Experiment gives unstrained TiAl2 (Cmmm) a volume of 16.09 Å³/atom (diffraction). Calculations on orthorhombic TiAl2 [Cmmm] (+1% uniaxial deformation along [010]) with EAM (force field) yield an average volume per atom of 17 Å3/atom.
With DFT (r2SCAN), we obtain for chalcopyrite AgInS2 [I-42d] (-3% biaxial strain in the (110) plane) (remark: without LO-TO splitting) an ω_max(Γ) of 333 1/cm.
Calculations on triclinic SrFe2P4O14 [P-1] (ferromagnetic order) with LDA+U yield a highest spin moment of any atom of 4.248 μ_B.
With DFT-PBEsol, we obtain for rhombohedral BiInAsSb [R3m] an average volume per atom of 27 Å3/atom.
With AM05, we obtain for hexagonal GaP [P-6m2] (remark: doubtful: it includes the strain energy of another functional's geometry) a ΔE relative to R-3m of 354.6 meV atom⁻¹.
Calculations on a free-standing 2D crystal of TaPtS3Se (-2% in-plane biaxial strain) with DFT-PBEsol yield a mean distance to the closest neighbouring atom of 2.410 Å, a geometric thickness (center to center of the outermost atoms) of 3.317 Å, a minimum first-shell coordination distance d_min of Ta of 2.330 Å and a maximum first-shell Ta–neighbour separation r_max of 2.909 Å.
Experiment gives HfN (Fm-3m) a shear modulus of 202 GPa (cubic), a Young's modulus of 411 GPa (rock salt), a C11 of 679 GPa (rock salt) and a C12 of 119 GPa (295 K, neutron scattering). Calculations on rock-salt HfN with r2SCAN+rVV10 yield a D(E) averaged from about 0.2 eV below to about 0.2 eV above EF of 0.293 states/eV per atom, a Fermi velocity averaged over the Fermi surface of 11.26 10⁵ m/s, a Voigt–Reuss–Hill shear modulus of 170.8 GPa, a Hill Young's modulus EH of 429.8 GPa, a C11 of 644.3 GPa and a C12 of 122.9 GPa.
With MACE-MPA-0+D3(BJ) (machine-learned potential), we obtain for orthorhombic KYSn2O6 [Amm2] an average volume per atom of 13 Å3/atom.
With DFT-PBE, we obtain for LaGe2SbTe5 [P3m1] (remark: doubtful: it includes the strain energy of another functional's geometry) a ΔHf of -0.5 eV per atom.
Calculations on zinc-blende ZnSe [F-43m] (+3.6% biaxial strain in the (001) plane) with DFT-PBEsol yield a softest optical mode frequency at q = 0 (negative if unstable) of 195.8 1/cm.
Calculations on trigonal Na2Ga2Se3Te [P3m1] with PBE+D3 yield a D(E) averaged from about 0.2 eV below to about 0.2 eV above EF of 0.204 states/eV per atom.
Calculations on monoclinic HfPtS4 [P2/m] ((100) in-plane biaxial strain of +0.8%) with DFT (LDA) yield a calculated bandgap of 0.5 eV.
Calculations on BiSbSe3 [R3m] with DFT-PBEsol yield an average volume per atom of 26 Å3/atom.
With PET-OMat-S (machine-learned potential), we obtain for orthorhombic ordered Sn0.25Si0.75 [Fmm2] an average volume per atom of 25 Å3/atom.
Calculations on VSnSe4 [P-3m1] (+0.75% uniaxial strain along [11-20]) with PBE+D3(BJ) yield a D(E) averaged from about 0.2 eV below to about 0.2 eV above EF of 0.440 states/eV per atom, a spin polarization P close to the Fermi level of 69.77 %, a highest spin moment of any atom of 1.259 μ_B, an E_strain of 0.295 meV atom⁻¹ and a longitudinal stress in uniaxial tension (+) or compression (−) of 0.506 GPa.
Calculations on rhombohedral SbAlNP [R3m] (constrained to the GaAlNP lattice) with DFT (LDA) yield a D(E) averaged from about 0.2 eV below to about 0.2 eV above EF of 0.394 states/eV per atom and a Fermi velocity averaged over the Fermi surface of 5.451 10⁵ m/s.
With SCAN, we obtain for monoclinic Al2ScInN4 [P2/m] (remark: doubtful) a harmonic mean of the directional hole effective masses of 0.570 m_e.
With r2SCAN+rVV10, we obtain for CuTaCo2 [P4/mmm] a D(E) averaged from about 0.2 eV below to about 0.2 eV above EF of 0.460 states/eV per atom, a Fermi velocity averaged over the Fermi surface of 3.645 10⁵ m/s, a spin polarization P close to the Fermi level of -11.91 % and a highest spin moment of any atom of 0.790 μ_B.
Calculations on Cs2NaGaCl6 [P4/mmm] with DFT-PBEsol yield a ΔHf of -1.6 eV per atom.
Calculations on hexagonal ordered W0.5Mo0.5N [P-6m2] with DFT-PBEsol yield a unit-cell parameter a of 2.832 Å, a lattice parameter c of 22.72 Å, a D_calc of 12.96 g/cc, a mean distance to the closest neighbouring atom of 2.158 Å, a minimum first-shell coordination distance d_min of N of 2.148 Å and a maximum first-shell N–neighbour separation r_max of 2.183 Å.
With SevenNet-l3i5 (machine-learned potential), we obtain for MnCoS [F-43m] (remark: without LO-TO splitting) an ω_max(Γ) of 243 1/cm.
Calculations on cubic LiAg2Bi [Fm-3m] with PBE+D3(BJ) yield an average volume per atom of 20 Å3/atom.
With PBE+U, we obtain for orthorhombic CsRbMnO3 [Cmce] a highest spin moment of any atom of 3.130 μ_B.
Calculations on TaV2CN2 [Amm2] with DFT (LDA) yield a D(E) averaged from about 0.2 eV below to about 0.2 eV above EF of 0.595 states/eV per atom.